formula & symmetry & system & functional & remark & result & expt. \\
\hline
orthorhombic copper germanium selenide & Imm2, #44 & - & PET-MAD-S 1.6 (machine-learned potential) & - & volume 22 Å³/atom & Cu2GeSe3 (Cc): volume = 21.48 Å³/atom (293 K, diffraction) \\
HfZr2N3 & P-3m1 & - & DFT (PBE) & doubtful: it includes the strain energy of another functional's geometry & E$_{form}$ -1.8 eV per atom & - \\
ScAsSeTe2 & - & sheet & HSEsol & doubtful & E$_{vac}$ − E$_{CBM}$ 5.4 eV & - \\
milotaite (PdSbSe) & - & neutral palladium-on-selenium antisite (PdSe), 24-atom host supercell, chemical potentials taken from the elemental phases & DFT (PBEsol) & - & energy of formation 1.3 eV & - \\
BaSrF$_4$(11$\bar{2}$0) slab & R$\bar{3}$m, #166 & 4.3 Å slab & HSE06@PBE & - & theoretical bandgap energy 7.7 eV & - \\
gold & - & thin (001)-oriented layer, ~12 Å thick, outermost Au replaced by In & DFT (PBE) & - & electronic density of states near the Fermi level (within about 0.2 eV) 0.447 states/eV per atom & - \\
aluminium niobate(010) slab & Pnc2, #30 & 9.2 Å slab & DFT (PBEsol) & - & E$_{vac}$ − E$_{CBM}$ 4.5 eV & - \\
B27 titanium monosilicide & - & - & CHGNet 0.3.0 (machine-learned potential) & - & volume 15 Å³/atom & - \\
SnSi$_3$ & P3m1, #156 & gallium atom occupying a tin lattice site (GaSn), 1-in-9 replacement & DFT (r2SCAN) & doubtful: two programs disagree under PBEsol & average nearest-neighbor distance at the 4-coordinate dopant site 2.396 Å & - \\
Mg$_4$ZnO$_5$ & C2/m, #12 & - & DFT (r2SCAN) & - & volume 9 Å³/atom & - \\
CuHFCl & R3m, #160 & two-dimensional crystal, number of layers: 2 & PBE+D3(BJ) & doubtful & energy of cleavage 0.8 J/m² & - \\
LuNi$_4$Sn & F$\bar{4}$3m, #216 & neutral vacancy on the lutetium sublattice (VLu), 24-atom supercell & DFT (PBE) & - & average displacement of first-nearest-neighbor atoms away from the defect site -0.083 Å; greatest distance moved by any host atom 0.507 Å & - \\
Li4Zn4AsP3 & P-43m & - & DFT-LDA & doubtful & mean high-frequency relative permittivity 10.49; mean long-wavelength refractive index 3.238 & - \\
β-indium monoselenide & - & - & r2SCAN+D3(BJ) & - & volume 30 Å³/atom & - \\
Zr$_6$CN$_3$ & R3, #146 & neutral vacancy on the nitrogen sublattice (VN) (site 2 of 3), 30-atom host supercell, chemical potentials taken from the elemental phases & DFT (PBE) & - & energy of formation 3.6 eV & - \\
rhodium metal & - & thin (0001)-oriented layer, ~11 Å thick & DFT-LDA & - & work function Φ 5.7 eV & - \\
GeSi$_5$(100) slab & I$\bar{4}$m2, #119 & 3.9 Å thick hydrogen-passivated film & DFT (PBE) & - & ionization energy 5.1 eV & - \\
VSiC$_2$ & P3m1, #156 & neutral vacancy on the silicon sublattice (v$_{Si}$) (site 2 of 2), 32-atom supercell & DFT (PBEsol) & - & average displacement of first-nearest-neighbor atoms away from the defect site 0.250 Å; greatest distance moved by any host atom 0.470 Å & - \\
GeSi$_2$N$_4$(010) slab & P2$_1$/m, #11 & 4.5 Å slab & HSE06@PBE & - & ionization energy 6.8 eV & - \\
In2GaAs3 & P3m1 & neutral H interstitial, 24-atom cell, from the pure elements & DFT (PBE) & doubtful & energy of formation 1.1 eV & - \\
IrCu$_6$Al & P4/mmm, #123 & - & DFT-LDA & - & electronic density of states near the Fermi level (within about 0.4 eV) 0.350 states/eV per atom & - \\
ZrO2 & Pnma & (010) surface, 4.0 Å film & DFT (r2SCAN) & - & E$_{vac}$ − E$_{CBM}$ 2.4 eV & ZrO2 (phase not stated): electron affinity = 2.5 eV \\
Na & Im-3m & - & DFT (PBEsol) & - & electronic density of states near the Fermi level (within about 0.4 eV) 0.471 states/eV per atom & - \\
PbSn$_4$Se$_5$(110) slab & I4/mmm, #139 & 9.0 Å slab & DFT (r2SCAN) & - & mean distance to the closest neighbouring atom 2.930 Å; vertical distance between the film's topmost and bottommost nuclei 6.019 Å; minimum distance between any two atoms 2.897 Å & - \\